Simulation summary

compound & symmetry & case & expt. & theory & remark & result \\
\hline
tetragonal Ru$_2$CoAl$_3$ & P4/mmm & - & - & PBEsol & without LO-TO splitting & highest zone-center phonon frequency 385 cm-1 \\
rhombohedral CoCu$_3$ & R$\bar{3}$m & - & - & LDA & doubtful: it includes the strain energy of another functional's geometry & formation energy 0.10 eV/atom \\
rhombohedral Ta$_6$Nb & R$\bar{3}$ & - & - & MACE-MPA-0 (machine-learned potential) & - & lowest optical phonon at the zone centre (negative if imaginary) 73.78 cm⁻¹ \\
monoclinic Ac$_2$Lu$_2$Te$_5$S & Cm & -2.4% equibiaxial strain in (010) & - & PET-MAD-S 1.6 (machine-learned potential) & - & lowest optical phonon at the zone centre (negative if imaginary) 39.23 cm⁻¹ \\
rhombohedral KCa$_2$InBr$_6$ & R3 & at the lattice parameters of KSr$_2$InBr$_6$ & - & r²SCAN & - & theoretical band gap 4.13 eV \\
tetragonal Na$_2$MgSiS$_4$ & I$\bar{4}$2m & - & - & vdW-DF2 & - & theoretical band gap 2.86 eV \\
monoclinic ordered Ba$_{0.5}$Ca$_{0.5}$N$_2$ & C2 & (001) biaxial strain, ε$_∥$ = -3%, ε$_⊥$ = 0 & - & r²SCAN & without LO-TO splitting & highest zone-center phonon frequency 1623 cm-1 \\
tetragonal TaNbN & P4/nmm & - & - & PBEsol & - & volume 12.9 Å³/atom \\
trigonal Be$_4$Zn$_4$S$_7$Se & P3m1 & - & - & PBEsol & - & elastic Debye temperature 445.6 K \\
tetragonal VAg & P4/nmm & at 16 GPa & - & HSE06 & - & lowest optical phonon at the zone centre (negative if imaginary) 148.6 cm⁻¹ \\
chalcopyrite CuAlS$_2$ & - & - & highest zone-centre phonon 446 cm⁻¹ (single crystal, 300 K, Raman scattering) & PBEsol & without LO-TO splitting & highest zone-center phonon frequency 436 cm-1 \\
triclinic Ba$_3$As$_2$P$_4$N$_8$O$_6$ & P$\bar{1}$ & uniaxial strain ε = -2.4% along [001] & - & r²SCAN & - & energy relative to the unstrained cell 4.062 meV/atom; uniaxial stress, positive in tension -3.936 GPa \\
rhombohedral Mo$_2$N & R$\bar{3}$m & - & - & PBEsol & - & lowest optical phonon at the zone centre (negative if imaginary) 140.1 cm⁻¹ \\
triclinic Zn$_3$CdSSe$_2$Te & P1 & uniaxially strained by +1.6% along [001], zero transverse strain & - & PBEsol & doubtful & mean electronic relative permittivity 7.785; long-wavelength refractive index (mean over directions) 2.790 \\
Cs5ClI4 & Immm & - & - & r²SCAN & - & mean electron effective mass 0.37 m_e \\
trigonal ordered Si$_{0.5}$Ge$_{0.5}$ & P$\bar{3}$m1 & +1.5% equibiaxial strain in (0001) & - & M05 & - & theoretical smallest direct gap 1.466 eV \\
trigonal MgZn$_2$Se$_3$ & P3m1 & - & - & BEEF-vdW & - & formation energy -0.90 eV/atom \\
tetragonal ordered Ti$_{0.25}$Hf$_{0.25}$Zr$_{0.5}$ & P4/mmm & - & - & HSE06 & - & formation energy 0.14 eV/atom \\
monoclinic Hg$_3$PI$_3$ & Pm & - & - & HSE06 & without LO-TO splitting & highest zone-center phonon frequency 335 cm-1 \\
YSi2 & I4/mmm & - & YSi2 (P6/mmm): volume 17.53 Å³/atom (diffraction) & LDA & - & volume 20.4 Å³/atom \\
tetragonal LuMn$_2$Si$_2$ & I4/mmm & - & - & r²SCAN & - & net magnetic moment 0.89 μB/atom \\
hexagonal AlP & P$\bar{6}$m2 & - & - & RPA@r2SCAN & - & energy relative to the zinc blende structure 627.7 meV/atom \\
tetragonal Zr$_3$AuZn$_2$ & P4/mmm & - & - & SevenNet-l3i5 (machine-learned potential) & - & highest zone-centre vibration of the computed cell 189.9 cm⁻¹ \\
trigonal HgZn$_3$STe$_3$ & P3m1 & - & - & PBEsol & - & volume 27.2 Å³/atom \\
monoclinic HfTa$_2$Pt$_2$S$_{10}$ & C2/m & (100) biaxial strain, ε$_∥$ = +1.5%, ε$_⊥$ = 0 & - & r2SCAN+D3(BJ) & - & lowest optical phonon at the zone centre (negative if imaginary) 43.67 cm⁻¹ \\
orthorhombic Al$_4$PAsSb$_2$ & Pmm2 & - & - & MS1 & - & hole mass (harmonic mean over directions) 0.270 m_e \\
rhombohedral KLuO$_2$ & R$\bar{3}$m & - & - & B3LYP & without LO-TO splitting & highest zone-center phonon frequency 494 cm-1 \\
monoclinic Pd$_2$AgAu & P2/m & - & - & PBEsol & - & density of states within about 0.4 eV of the Fermi level 0.666 states/eV per atom; highest zone-centre vibration of the computed cell 209.7 cm⁻¹; energy of mixing from PdAg and PdAu in the R-3m structure -14.89 meV/atom \\
tetragonal LaTiGaGe$_2$ & I$\bar{4}$m2 & - & - & HSE06 & doubtful: it includes the strain energy of another functional's geometry & formation energy -0.64 eV/atom \\
rhombohedral CdHg$_2$S$_2$Se & R3m & - & - & M06-SX & - & mean electron effective mass 0.07 m_e \\
triclinic RbAlBr$_6$ & P1 & - & - & r²SCAN & - & theoretical band gap 2.51 eV \\
triclinic MnCr$_2$Se$_4$ & P$\bar{1}$ & -3% equibiaxial strain in (001) & - & PBEsol+SOC & - & net magnetic moment 0.00 μB/atom \\